Calculated properties

When B1 lutetium nitride (r2SCAN-optimized structure) is calculated with HSE06 with spin-orbit coupling, the calculated minimum direct band gap is 1.43 eV. When LuN (Fm-3m) is measured, the smallest direct gap is 1.55 eV (optical absorption edge).
When NaBrO3 (P213) is calculated with rVV10, the stiffness matrix element C33 is 66.5 GPa, the stiffness matrix element C44 is 17.4 GPa and the stiffness matrix element C66 is 17.4 GPa. In the lab, it shows a C44 of 15 GPa (cubic, single crystal, 298 K).
We ran DFT (LDA) on KI (Fm-3m) and found that its calculated bandgap is 3.87 eV. In experiments on KI (Fm-3m), the band gap is 6.0 eV (rocksalt).
We ran r2SCAN0 on zinc-blende ZnSe (F-43m) and found that its isotropic shear modulus is 30.9 GPa, its isotropic Young's modulus is 80.4 GPa, its isotropic Poisson's ratio is 0.301, its stiffness matrix element C11 is 93.0 GPa, its stiffness matrix element C12 is 54.5 GPa and its stiffness matrix element C13 is 54.5 GPa. When it is measured, the shear modulus is 29.1 GPa, the Young's modulus is 67.2 GPa (cubic), the Poisson's ratio is 0.28 (polycrystal, CVD), the C11 is 81 GPa (cubic, 293 K) and the C12 is 49.8 GPa (298 K).
We ran r2SCAN+rVV10 on K2Mo2O7 (P-1) and found that its atomization energy per atom is 5.35 eV/atom.
We ran r2SCAN+D3 on CsInCl₃ (I4/m, tetragonal) and found that its E_form is -1.79 eV/atom.
When YFe₃ (R-3m, rhombohedral) is calculated with vdW-DF3-opt2, the total magnetic moment per atom is 1.26 Bohr magnetons per atom. As measured, it has a saturation moment per atom of 1.25 μB.
When C15 ZrCr2 (Fd-3m) is calculated with r2SCAN+D4, the E_form is 0.13 eV/atom.
We ran vdW-DF3-opt2 on Lu₅In₃ (P6₃/mcm, hexagonal) and found that its lattice parameter along the a axis is 8.791 Å and its unit cell dimension c is 6.298 Å.
When AlB2-type titanium diboride is calculated with DFT-PBE, the isotropic shear modulus is 256 GPa, the isotropic Young's modulus is 574 GPa, the isotropic Poisson's ratio is 0.123, the stiffness matrix element C11 is 648 GPa, the stiffness matrix element C12 is 68.9 GPa and the stiffness matrix element C13 is 105 GPa. Experiment gives it a shear modulus of 249 GPa (ceramic), a Young's modulus of 529 GPa (ceramic), a Poisson's ratio of 0.11 (polycrystal), a C11 of 690 GPa (single crystal), a C12 of 56.5 GPa (single crystal, 300 K, rectangular parallelepiped resonance) and a C13 of 99 GPa (hexagonal).
We ran hybrid DFT (HSE06) on alpha-strontium phosphate (R-3m, rhombohedral) and found that its compression modulus is 89 GPa. Measurements on it find a bulk modulus of 89.5 GPa (powder, room-temperature synchrotron XRD in multianvil press to 20 GPa).
When CaI2 (P-3m1) is calculated with optB88-vdW, the volume is 40.2 Å^3/atom.
When Li₂WO₃(TeO₃) (P2₁/c, monoclinic) is calculated with DFT (r2SCAN), the E_form is -2.02 eV/atom.
We ran HSEsol on B2 ScAg (Pm-3m) and found that its E_form is -0.29 eV/atom. Experimentally, it has a formation enthalpy of -52.5 kJ/mol.
When ErSi (Cmcm) is calculated with DFT-PBEsol, the lattice parameter along the a axis is 4.178 Å, the unit-cell parameter b is 10.324 Å and the unit cell dimension c is 3.767 Å. When it is measured, a = 4.19, b = 10.35, c = 3.78 Å (diffraction, on the paper's own axes).
We ran r2SCAN+rVV10 on B2 ZrRu (Pm-3m, cubic) and found that its E_form is -0.71 eV/atom. In experiments on it, the formation enthalpy is -137 kJ/mol (calorimetry).
We ran DFT (r2SCAN) on rhodium triarsenide (Im-3, cubic) and found that its E_form is -0.49 eV/atom.
When orthorhombic PtSi (Pnma) is calculated with RPBE, the volume is 15.6 Å^3/atom. Measurements on it find a volume of 14.95 Å³/atom (diffraction).
We ran MS2 on OsO2 (P42/mnm) and found that its lattice parameter along the a axis is 4.458 Å and its unit cell dimension c is 3.199 Å. When it is measured, a = 4.499, c = 3.186 Å (powder XRD).
We ran r2SCAN-L on B33 HfPt and found that its E_form is -1.14 eV/atom. In the lab, it shows a formation enthalpy of -226 kJ/mol, or -1.171 eV/atom (experimental value quoted from Gachon et al.).
When Lu₅Ge₃ (P6₃/mcm, hexagonal) is calculated with vdW-DF2, the volume is 24.6 Å^3/atom.
We ran hybrid DFT (HSE06) on stibnite-type bismuth sulfide and found that its volume is 26.1 Å^3/atom. In experiments on it, the volume is 25.11 Å³/atom (diffraction).
We ran r2SCANh on weissbergite (thallium antimony sulfide) (P-1, triclinic) and found that its calculated bandgap is 2.22 eV. As measured, it has a band gap of 1.56 eV (300 K, indirect, reflectivity).
When EuPd₂Si₂ (I4/mmm, tetragonal) is calculated with r2SCANh, the Eu spin moment is 6.81 Bohr magnetons.
We ran G0W0 and the Bethe-Salpeter equation, for the lowest exciton, which may be dark or indirect on LiYF4 (I41/a) (on the r2SCAN structure) and found that its calculated optical band gap energy is 10.69 eV. In the lab, it shows an optical gap of 10.7 eV (single crystal, reflection spectra).
When Pb₄FeSb₆S₁₄ (P2₁/c, monoclinic) is calculated with vdW-DF-cx (remark: it relaxed far from the starting structure), the calculated bandgap is 0.33 eV.
We ran hybrid DFT (HSE06) on NaCl-type calcium telluride and found that its volume is 32.5 Å^3/atom. Experimentally, it has a volume of 31.93 Å³/atom (diffraction).
When lithium thiogallate (Pna2₁, orthorhombic) is calculated with PBE0, the E_form is -1.17 eV/atom.
When Ca₃Cr₂Si₃O₁₂ (Ia-3d, cubic) is calculated with rev-vdW-DF2, the Cr spin moment is 2.39 Bohr magnetons.
We ran r2SCAN0 on cubic cadmium fluoride and found that its ν_TO(Γ) is 227 cm⁻¹. Measurements on CdF2 (Fm-3m) find a zone-centre TO phonon of 202 cm⁻¹ (fluorite, infrared-active F1u mode).
We ran r2SCAN+D4 on fluorite-type AuIn₂ and found that its lattice parameter along the a axis is 6.543 Å. When it is measured, a = 6.487 Å (4.2 K).
We ran r2SCAN+rVV10 on vysotskite (PdS) (P42/m) and found that its calculated bandgap is 0.17 eV. Experimentally, it has a band gap of 1.6 eV (approximate, n-type).